{"compound": "NaCuF6", "space_group": "R-3m, No. 166", "system": "pressure: 1.5 GPa", "method": "r2SCAN meta-GGA", "lowest optical phonon at the zone centre (negative if imaginary) [cm⁻¹]": -61.42}
{"compound": "Mg3Pt2ZnSi2", "space_group": "P3m1, No. 156", "method": "MS-PBEl", "volume [Å³/atom]": 16.4}
{"compound": "magnesium orthogermanate (Mg2GeO4)", "space_group": "Fd-3m, No. 227", "system": "+3% uniaxial strain parallel to [001]", "method": "rigid-ion Morse (force field)", "remark": "without LO-TO splitting", "top optical phonon [cm-1]": 868, "lab value": "unstrained Mg2GeO4 (Fd-3m): highest zone-centre phonon = 777 cm⁻¹ (powder, Raman)"}
{"compound": "Fe3AlGe2", "space_group": "Cmmm, No. 65", "method": "r2SCAN meta-GGA", "volume [Å³/atom]": 14.6}
{"compound": "niobium monoxide (NbO)", "space_group": "Pm-3m, No. 221", "method": "WC", "density of states within about 0.2 eV of the Fermi level [states/eV per atom]": 0.375}
{"compound": "TiAu2", "space_group": "P4/nmm, No. 129", "method": "r2SCAN meta-GGA", "resistivity times mean free path, ρλ (along c) [10⁻¹⁶ Ω m²]": 32.58}
{"compound": "YNi2Ga", "space_group": "R-3m, No. 166", "method": "SevenNet-l3i5 (machine-learned potential)", "volume [Å³/atom]": 16.9}
{"compound": "NiAl4", "space_group": "I4/mmm", "method": "GGA-PBEsol", "energy of formation [eV/atom]": -0.27}
{"compound": "beta-lithium antimonide", "method": "PET-MAD-S 1.6+D3(BJ) (machine-learned potential)", "volume [Å³/atom]": 16.7, "lab value": "volume = 17.64 Å³/atom (diffraction)"}
{"compound": "Y3SbTe2", "space_group": "P-3m1, No. 164", "method": "rMS-RPBEl", "energy of formation [eV/atom]": -1.34}
{"compound": "MnTlAl2", "space_group": "I4/mmm, No. 139", "method": "LAK", "remark": "not the ground state", "density of states within about 0.2 eV of the Fermi level [states/eV per atom]": 0.454, "mean Fermi velocity [10⁵ m/s]": 8.183, "spin polarisation near the Fermi level [%]": -22.39, "largest spin moment on one atom [μB]": 3.808}
{"compound": "NbWSSe3", "space_group": "P3m1, No. 156", "system": "-0.8% equibiaxial strain in (0001)", "method": "HSE06+D3(BJ)", "calculated band gap [eV]": 0.00}
{"compound": "Ta3Ni", "space_group": "Pm-3n, No. 223", "method": "GGA-PBEsol", "remark": "without LO-TO splitting", "top optical phonon [cm-1]": 271}
{"compound": "TaNbMo6", "space_group": "P4/mmm, No. 123", "system": "+2% equibiaxial strain in (100)", "method": "HSE06 hybrid DFT", "calculated band gap [eV]": 0.00}
{"compound": "Ag2AlBSe4", "space_group": "I-4, No. 82", "method": "DFT-LDA", "remark": "doubtful", "hole mass (harmonic mean over directions) [m_e]": 0.679}
{"compound": "ScZrRhCu", "space_group": "F-43m, No. 216", "system": "pressure: 6 GPa", "method": "DFT-LDA", "density of states within about 0.2 eV of the Fermi level [states/eV per atom]": 0.713, "mean Fermi velocity [10⁵ m/s]": 4.075}
{"compound": "tetragonal scheelite BiVO4", "space_group": "I41/a", "system": "+1% uniaxial strain along [001]", "method": "WC", "calculated band gap [eV]": 2.10}
{"compound": "YAgTe2", "space_group": "P2/m, No. 10", "method": "rMS-RPBEl", "hole mass (harmonic mean over directions) [m_e]": 0.295}
{"compound": "ZrTiPd", "space_group": "P4/nmm, No. 129", "system": "-1.6% equibiaxial strain in (001)", "method": "HSE06 hybrid DFT", "density of states within about 0.2 eV of the Fermi level [states/eV per atom]": 0.730, "energy relative to the unstrained cell [meV/atom]": 4.072, "mean in-plane stress, positive in tension [GPa]": -0.750}
{"compound": "SrAgO2", "space_group": "P4/mmm, No. 123", "system": "+1.6% uniaxial strain parallel to [001]", "method": "SevenNet-l3i5 (machine-learned potential)", "lowest optical phonon at the zone centre (negative if imaginary) [cm⁻¹]": 84.85}
{"compound": "strontium indate (SrIn2O4)", "space_group": "Pnma, No. 62", "system": "under uniaxial strain of +2.4% in the [001] direction, other dimensions fixed", "method": "DD-r2SCANH", "calculated band gap [eV]": 4.35, "lab value": "unstrained SrIn2O4 (tunnel structure, Pnma): band gap = 3.6 eV"}
{"compound": "LaCu4Pd", "space_group": "F-43m, No. 216", "system": "same cell size and shape as LaPt4Pd", "method": "r2SCAN meta-GGA", "density of states within about 0.2 eV of the Fermi level [states/eV per atom]": 0.727, "Drude plasma energy (mean over directions) [eV]": 3.881, "resistivity times mean free path, ρλ (mean over directions) [10⁻¹⁶ Ω m²]": 13.68}
{"compound": "GaBNAs", "space_group": "P3m1, No. 156", "method": "GGA-PBEsol", "volume [Å³/atom]": 12.7}
{"compound": "α-As2Te3", "space_group": "C2/m", "method": "HSE06+D3(BJ)", "calculated smallest direct gap [eV]": 0.869, "lab value": "band gap = 1.0 eV (monoclinic, 0 K)"}